First-principles data

Bi<sub>2</sub>O<sub>2</sub>Se (bismuth oxyselenide) (#139), at 7.5 GPa by PET-OMAD-S (machine-learned potential) → V/N 16.9 Å^3/atom [lab value: Bi2O2Se (I4/mmm) at ambient pressure: volume 18.49 Å³/atom (diffraction)]
MgGeP2O8 (C2/m) by SevenNet-0 (machine-learned potential) → V/N 11.0 Å^3/atom
ZrW<sub>2</sub>S<sub>5</sub>Se (#8), +0.75% biaxial strain in the (001) plane by r2SCAN+rVV10 → V/N 20.5 Å^3/atom
LiPbTeF (#129), at 6 GPa by LDA → V/N 18.6 Å^3/atom
BaTaNO<sub>2</sub> (#99) by PBEsol → V/N 13.9 Å^3/atom
HfNbP (#189) by HSE06 → V/N 16.6 Å^3/atom
HfMoGe (#62), +1.5% uniaxial strain along [010] by r2SCAN+D3(BJ) → V/N 16.9 Å^3/atom
CsAlSe3 (Cc), -0.8% biaxial strain in the (001) plane by r2SCAN (remark: doubtful: two programs disagree under PBEsol) → V/N 33.5 Å^3/atom
EuAgSF (#129) by SevenNet-l3i5 (machine-learned potential) → V/N 18.9 Å^3/atom
Ge2SSe2Te (P3m1) by r2SCAN+rVV10 → V/N 23.3 Å^3/atom
HfRh<sub>3</sub> (#166) by r2SCAN → V/N 15.0 Å^3/atom [lab value: HfRh3 (Pm-3m): volume 14.96 Å³/atom (diffraction)]
ZnCd<sub>3</sub>As<sub>4</sub>O<sub>14</sub> (#5) by PBEsol → V/N 13.2 Å^3/atom